revPBE+D3 predicts that L21 Rh2MnGe has a volume of 13.3 Å³ per atom.

revTPSS gives Nb2AlC MAX phase an elastic constant C33 of 309 GPa, an elastic constant C44 of 150 GPa and an elastic constant C66 of 115 GPa.

BLYP predicts that AuSe (C2/m) (remark: it relaxed far from the starting structure) has a lattice constant a of 21.360 Å, a lattice constant b of 3.808 Å, a lattice constant c of 6.672 Å and a cell angle β of 95.08 degrees. Experiment gives it a = 8.355, b = 3.663, c = 6.262 Å (X-ray diffraction, on the paper's own axes).

RPBE gives rock-salt PbSe an electronic permittivity of 18.0. In experiments on it, the electronic permittivity is 22.9 (298 K).

PET-OMATPES (a learned potential that was trained on r²SCAN), at its own relaxed structure and not DFT's gives Cr5Ge3 (I4/mcm, #140) a volume of 13.9 Å³ per atom.

vdW-DF3-opt2 predicts that CsCl-type CsI has a lattice constant a of 4.512 Å. As measured, it has a = 4.57 Å (298 K).

r²SCAN+rVV10 predicts that jadarite NaLiHSiB3O8 has a cohesive energy of 5.98 eV per atom.

HSE06 hybrid DFT predicts that SmPd2Al3 (P6/mmm, #191) has a volume of 17.8 Å³ per atom. Experimentally, it has a volume of 17.76 Å³/atom (diffraction).